With GGA-PBE, we obtain for monoclinic InGaAlP3 (indium gallium aluminum phosphide) in Cm (-0.75% biaxial strain in the (100) plane) (remark: doubtful) an electron band mass of 0.37 m0.

Experimentally, YN (Fm-3m) has a density of 5.9 g/cm³. With GGA-PBE, we obtain for hexagonal YN (yttrium nitride) in P6_3/mmc (started as NiAs type) a crystallographic density Dx of 5.659 g cm⁻³, an average nearest-neighbour interatomic distance of 2.475 angstrom, a unit-cell edge length a of 3.411 angstrom, a c lattice constant of 5.996 angstrom and a minimum distance from Y to any other atom of 2.475 angstrom.

Calculations on 1T-NiTe2 in P-3m1 with PBE+D3(BJ) yield a lowest optical phonon frequency at Γ (imaginary shown as negative) of 83.96 cm^-1.

Calculations on cubic intermetallic HfZrPtAl in F-43m (on the lattice of HfZrNiAl) with GGA-PBEsol yield a density of states within about 0.2 eV of the Fermi energy of 1.447 states/eV per atom and a mean carrier speed at the Fermi energy of 2.555 10⁵ m/s.

Calculations on orthorhombic intermetallic Ru3Ni in Immm (at 3 GPa) with GGA-PBEsol yield a volume of 12.7 Å³/atom.

Calculations on orthorhombic BaSrZr2O6 (barium strontium zirconium oxide) in Amm2 with r²SCAN yield a volume of 14.6 Å³/atom.

Calculations on GeSi2 in C2/m (-1.5% uniaxial strain along [100]) with GGA-PBE (remark: doubtful) yield an electron band mass of 0.29 m0.

Calculations on monoclinic HfTi3N4 (hafnium titanium nitride) in C2/m (-3% biaxial strain in the (100) plane) with GGA-PBE yield a volume of 9.8 Å³/atom.

With r2SCAN+rVV10, we obtain for PbSnH4 in P4/nmm a volume of 13.2 Å³/atom.

As measured, unstrained Al2O3 (phase not stated) has a band gap of 8.7 eV (approximate value). Calculations on Al2O3 in Pna21 (+2.4% biaxial strain in the (010) plane) with r²SCAN yield a theoretical energy band gap of 5.63 eV.

Calculations on SnSi5Ge6 in P-4m2 with PET-OMAD-S (machine-learned potential) yield a volume of 22.3 Å³/atom.

In the lab, unstrained HfRu (Pm-3m) shows a volume of 16.90 Å³/atom (diffraction). Calculations on B2 HfRu in Pm-3m (-3% biaxial strain in the (110) plane) with GGA-PBEsol yield a volume of 16.0 Å³/atom.